First-principles data

Calculations on BeCd2ZnSe4 (Pm) (+0.75% biaxial strain in the (100) plane) with revPBE yield a calculated smallest direct gap of 1.097 eV.
When Cr2Te3 (P-31c) is measured, the ordered moment is 2.1 μB (for Cr, neutron diffraction). With r²SCAN+rVV10, we obtain for rhombohedral chromium(III) telluride (Cr2Te3) (R-3) a largest spin moment on one atom of 3.016 μB.
In the lab, unstrained NbCrN (P4/nmm) shows a volume of 11.36 Å³/atom (diffraction). With PBE, we obtain for tetragonal niobium chromium nitride (NbCrN) (P4/nmm) (+2.4% biaxial strain in the (001) plane) a volume of 11.6 Å³/atom.
With GW (G0W0 from PBEsol), we obtain for trigonal Ga3InSSe3 (P3m1) (at 6 GPa) a calculated smallest direct gap of 1.573 eV.
Calculations on rhombohedral thorium gallium carbide (ThGa2C) (R-3m) with r²SCAN+SOC yield a density of states within about 0.4 eV of the Fermi level of 0.377 states/eV per atom.
With PBE+D3(BJ), we obtain for trigonal ReS3SeSn (P3m1) (+0.75% biaxial strain in the (0001) plane) a strain normal to the (0001) plane of -0.497 %.
When unstrained CoGeNa2O4 (Pc) is measured, the volume is 13.38 Å³/atom (diffraction). Calculations on orthorhombic CoGeNa2O4 (Pmn21) (-1% biaxial strain in the (100) plane) with SevenNet-l3i5 (machine-learned potential) yield a volume of 13.6 Å³/atom.
With MACE-MPA-0 (machine-learned potential), we obtain for rhombohedral strontium zinc sulfide (SrZnS2) (R-3m) (remark: without LO-TO splitting) a top optical phonon of 276 cm-1.
Calculations on rhombohedral scandium gallium aluminum nitride (Sc2Ga2AlN5) (R3m) with r²SCAN+rVV10 yield a calculated band gap of 1.14 eV.
With SevenNet-l3i5 (machine-learned potential), we obtain for tetragonal Co-Pt-Pd compound Co3Pt2Pd (P4/mmm) (+1.6% uniaxial strain along [110], other dimensions held) a uniaxial stress, positive in tension of 3.718 GPa.
With WC, we obtain for monoclinic Al2In2P3Sb (Pm) (remark: doubtful: it includes the strain energy of another functional's geometry) an energy of formation of -0.25 eV/atom.
With LDA, we obtain for orthorhombic lead mercury sulfide (PbHg4S5) (Imm2) a hole mass (harmonic mean over directions) of 2.256 m_e.
Calculations on a 2D sheet of germanium telluride (GeTe) with PBE yield an ionization energy of 4.24 eV.
With PBE, we obtain for hexagonal I3N3Ni2Sc2 (P-6m2) a net moment of 0.13 μB/atom.
Calculations on trigonal CHfN5V5 (P3m1) (on the lattice of HfMo5CN5) with PBE yield a density of states within about 0.4 eV of the Fermi level of 0.667 states/eV per atom, a spin polarisation near the Fermi level of -0.86 % and a largest spin moment on one atom of 0.097 μB.
As measured, GaTe0.5Se0.5 (alloy, monoclinic, C2/m) has a band gap of 1.8 eV (nanostructure, photoluminescence). With PBE0@PBE, we obtain for hexagonal Ga2SeTe (P-6m2) (at 4 GPa) (remark: doubtful: the step to a band edge, which was taken from another method's bands, may not hold here) a calculated smallest direct gap of 1.530 eV.